Simulation summary

HSE06 gives ErS2 (space group P4/nmm) a theoretical Eg of 0.0 eV.
PBE predicts that Co2Pd (space group P-6m2) has a D(E) averaged from about 0.2 eV below to about 0.2 eV above EF of 0.926 states/eV per atom, a spin polarization near the Fermi level of -68.92 % and a max. atomic spin moment ms of 1.909 μ_B.
PBE predicts that brownmillerite In2Sr2O5 (space group Ima2) (uniaxially strained by +1.6% along [100]) has a cell volume per atom of 16 Å³ per atom. When unstrained In2Sr2O5 (Ima2) is measured, the volume is 15.46 Å³/atom (diffraction).
PBE predicts that NiPd2Co (space group P4/mmm) (+1.5% isotropic strain within the (110) plane) has a D(E) averaged from about 0.2 eV below to about 0.2 eV above EF of 1.592 states/eV per atom, a spin polarization near the Fermi level of -81.10 %, a max. atomic spin moment ms of 1.982 μ_B, a strain energy per atom of 5.548 meV/atom and a direction-averaged in-plane stress σip (positive for tension) of 4.388 GPa.
PBEsol gives W2V (space group Fmmm) (+1.6% isotropic strain within the (001) plane) a longest center-to-vertex distance in the W coordination polyhedron of 3.155 Å and a relative change in the (001) interplanar spacing of -1.422 %.
r2SCAN gives ordered Hf0.5Ti0.5O2 (space group P21212) a formation energy from the elements of -3.6 eV per atom. In experiments on HfTiO4 (orthorhombic alpha-PbO2 type, disordered, Pbcn), the formation enthalpy is -2034 kJ/mol (powder, 298 K, oxide-melt solution calorimetry with tabulated oxide enthalpies).
r²SCAN+D3(BJ) predicts that ordered PtSe1.5Te0.5 (space group P-3m1) has a length of lattice vector a of 3.821 Å, a lattice constant c of 20.48 Å, a ρ of 9.679 g/cc, a mean distance to the closest neighbouring atom of 2.564 Å, a shortest Pt nearest-neighbour distance of 2.535 Å and a longest center-to-vertex distance in the Pt coordination polyhedron of 2.650 Å.
PBEsol predicts that Cu4ScY3 (space group Im-3m) (-0.5% isotropic strain within the (111) plane) has a D(E) averaged from about 0.2 eV below to about 0.2 eV above EF of 0.633 states/eV per atom, a strain energy per atom of 0.496 meV/atom and a direction-averaged in-plane stress σip (positive for tension) of -0.762 GPa.
PBE+D3 predicts that BiSb3Te6 (space group R3m) (uniaxially strained by +0.5% along [1-100]) has a theoretical Eg of 0.0 eV. Experiment gives unstrained BiSb3Te6 (alloy, R-3m) a band gap of 0.17 eV (FTIR absorption edge).
PBE predicts that Na4LiBr5 (space group I4/mmm) has an elastic constant C33 of 39.44 GPa and an elastic constant C44 of 10.60 GPa.
HSE06@PBE gives Ga6P5As (space group R3) a theoretical lowest direct bandgap of 1.869 eV.
PBE+D3(BJ) gives Mo2S3Te (space group Imm2) (at 2 GPa) a length of lattice vector a of 3.209 Å, a b lattice parameter of 25.02 Å, a lattice constant c of 5.517 Å, a ρ of 6.232 g/cc, a mean distance to the closest neighbouring atom of 2.443 Å and a shortest Te nearest-neighbour distance of 2.680 Å.
HSE03 gives a freestanding sheet of TiZrHfS6 an electron affinity (EA) of 5.2 eV.
HSE06@PBE predicts that AlP (space group F-43m) (same cell size and shape as AlAs) has a theoretical lowest direct bandgap of 3.113 eV. Experiment gives unstrained AlP (F-43m) a smallest direct gap of 3.6 eV (298 K, at zone centre).
r2SCAN predicts that CuNa2LiSe2 (space group P-6m2) ((0001) plane strained biaxially by +1%, remaining dimensions unchanged) has a theoretical Eg of 0.7 eV.
GFN1-xTB (tight binding) predicts that GeSi5 (space group P3m1) has a wavenumber of the lowest-lying optical phonon at the Brillouin zone centre (negative if imaginary) of 51.20 cm^-1.
PBEsol gives NiSc6Te2 (space group P-62m) a length of lattice vector a of 7.686 Å, a lattice constant c of 3.683 Å, a ρ of 5.143 g/cc and a mean distance to the closest neighbouring atom of 2.819 Å. Measurements on NiSc6Te2 (P-62m) find a = 7.741 Å (polycrystal, 295 K, powder X-ray diffraction).
B3PW91 predicts that Al3SbAs2 (space group P3m1) (on the lattice of Ga3SbAs2) has a theoretical Eg of 1.9 eV.
SCAN gives In5AlP4As2 (space group P3m1) a conduction-band effective mass of 0.07 m₀.
rev-vdW-DF2 gives MnBN2 (space group P-6m2) a cell volume per atom of 12 Å³ per atom.
HSEsol predicts that Sr2MgMoO6 (space group I4/m) (+2.4% uniaxial strain along [100], other dimensions held) has a theoretical Eg of 3.5 eV. In the lab, unstrained Sr2MgMoO6 (I4/m) shows a band gap of 2.7 eV (powder, diffuse reflectance).
PW91 gives HgZnS2 (space group P3m1) (+1% biaxial strain in the (10-10) plane, other dimensions held) a theoretical lowest direct bandgap of 0.386 eV.
HSEsol gives zincblende CuBr (-1% isotropic strain within the (111) plane) a theoretical lowest direct bandgap of 2.017 eV. In experiments on unstrained CuBr (zinc blende, F-43m), the band gap is 3.05 eV (298 K).
MACE-MPA-0 (machine-learned potential) predicts that WFe7 (space group Im-3m) has a formation energy from the elements of 0.0 eV per atom.